DFT results

Calculations on keatite (SiO2) (P4_32_12, No. 96) (+1.5% strain applied along the [001] axis) with r2SCAN meta-GGA yield a mean electron effective mass of 0.53 electron masses. Experiment gives SiO2 (amorphous) an electron mass of 0.5 m_e (film, tunnelling effective mass, thermally grown thin oxide, Fowler-Nordheim tunnelling).
Calculations on Ba5YC6 (C2/m) with DFT (PBEsol) yield a density of states within about 0.4 eV of the Fermi level of 1.139 states/eV per atom.
With PET-OMat-S (machine-learned potential), we obtain for LuZnF5 (C2/c) a bulk modulus of 93 GPa.
With r2SCAN meta-GGA, we obtain for NbTaLi2O6 (R3, No. 146) (remark: doubtful) a mean electron effective mass of 1.33 electron masses.
With M06-SX, we obtain for Pb3MoO6 (C2/m) a computed band gap of 2.36 eV.
Calculations on C14H8S6 (P2_1/c, No. 14) (at 4 GPa) with PET-OMat-S+D3(BJ) (machine-learned potential) yield a volume of 10.8 Å³ per atom. In experiments on C14H8S6 (P21/c) at ambient pressure, the volume is 13.42 Å³/atom (298 K, diffraction).
With PBEsol+DMFT, we obtain for ZnCoSc (Imma, No. 74) (-2% equibiaxial strain in (100)) a computed band gap of 0.00 eV.
Calculations on Kr (Im-3m, No. 229) with HSE06+D3 (remark: doubtful: two programs disagree under rVV10) yield a volume of 55.4 Å³ per atom.
With RPA@r2SCAN, we obtain for TiRu2MoN4 (P3m1) a formation energy of -0.07 eV per atom.
With HSE06 hybrid DFT, we obtain for NiGe (P6_3/mmc, No. 194) (remark: doubtful: it includes the strain energy of another functional's geometry) an energy relative to the P213 structure of -92.85 meV/atom.
Calculations on CrNbSe5 (P2_1/m, No. 11) with rev-vdW-DF2 yield a volume of 21.4 Å³ per atom.
With HSE06 hybrid DFT, we obtain for Cu2Sb-type AlMnGe (P4/nmm, No. 129) (-0.5% strain applied along the [100] axis) a net magnetic moment of 1.19 μB per atom. When AlMnGe (P4/nmm) is measured, the net moment is 0.567 μB/atom (extrapolated to 0 K, by magnetisation measurements, on a single crystal).
With PET-OMat-S+D3(BJ) (machine-learned potential), we obtain for SnHf3S7Se (P3m1, No. 156) a volume of 22.1 Å³ per atom.
Calculations on NbAg3Se2Te2 (Fmm2, No. 42) with HSE06 hybrid DFT yield a volume of 27.3 Å³ per atom.
Calculations on AlMnNb (P6_3/mmc, No. 194) with DFT-LDA yield a density of states within about 0.2 eV of the Fermi level of 0.783 states/eV per atom, a spin polarisation near the Fermi level of -32.04 %, a shear modulus (Hill average) of 62.85 GPa, a Young's modulus (Hill average) of 167.8 GPa, an elastic constant C11 of 268.1 GPa and an elastic constant C12 of 144.5 GPa.
With DFT-LDA, we obtain for CoTeI (P2_1/m, No. 11) (remark: doubtful: it includes the strain energy of another functional's geometry) a formation energy of -0.29 eV per atom.
Calculations on PbSi8C (R3m, No. 160) with DFT-LDA (remark: doubtful) yield a density of states within about 0.2 eV of the Fermi level of 0.207 states/eV per atom.
Calculations on UTlF6 (R-3, No. 148) with HSE06 hybrid DFT yield a computed band gap of 4.34 eV.
With HSE06 hybrid DFT, we obtain for Mo2Ta3Nb4 (P-3m1, No. 164) (at 2 GPa) a computed band gap of 0.00 eV.
With PBEsol+DMFT, we obtain for InCo2Y2 (Immm, No. 71) a largest lasting moment of a d shell in the paramagnet of 0.312 μB, a largest instantaneous moment of a d shell of 1.485 μB and a mass enhancement of the quasiparticles of 1.426.
With r2SCAN meta-GGA, we obtain for PbPdHf (F-43m, No. 216) a formation energy of -0.53 eV per atom.
With MS-PBEl, we obtain for Cu3Mo2 (P4/nmm, No. 129) (remark: doubtful: it includes the strain energy of another functional's geometry) a formation energy of 0.19 eV per atom.
With r2SCAN+D3(BJ), we obtain for CH3F2NOS (P-1, No. 2) (at 0.5 GPa) (remark: doubtful) a hole mass (harmonic mean over directions) of 5.975 m_e.
Calculations on SnHgPb2Se2S2 (Pm, No. 6) with DFT (PBEsol) yield a formation energy of -0.39 eV per atom.
With HSE06+D3, we obtain for C8H4N2O2 (P2_1/c, No. 14) a computed smallest direct gap of 4.162 eV and a hole mass (harmonic mean over directions) of 2.669 m_e.
With rSCAN, we obtain for CaBa2N2 (I4/mmm, No. 139) (remark: doubtful: it includes the strain energy of another functional's geometry) a formation energy of -0.41 eV per atom.
With DFT (PBEsol), we obtain for SrAuPb2Ge (I4mm) a computed band gap of 0.00 eV.
With r2SCAN+rVV10, we obtain for Sn2As2Te5 (P-3m1, No. 164) (-1% equibiaxial strain in (0001)) a lattice constant a of 4.191 Å, a lattice constant c of 17.46 Å, a density of 6.411 g/cm³, a mean distance to the nearest neighbour of 2.970 Å, a shortest distance from As to its first shell of neighbours of 2.840 Å and a longest distance from As to its first shell of neighbours of 3.034 Å.
With DFT (PBEsol), we obtain for LuAsSb (P4/nmm) a volume of 23.1 Å³ per atom.
With r2SCAN+D3(BJ), we obtain for ScSCl (R3m, No. 160) an elastic constant C33 of 24.21 GPa, an elastic constant C44 of 4.78 GPa and a Poisson's ratio (Hill average) of 0.348.
Calculations on Zn2Na2AsP (P-4m2, No. 115) with MS1 yield a formation energy of -0.26 eV per atom.
With HSE06 hybrid DFT, we obtain for ReNa3O4 (Imm2, No. 44) a computed smallest direct gap of 3.210 eV and a hole mass (harmonic mean over directions) of 1.959 m_e.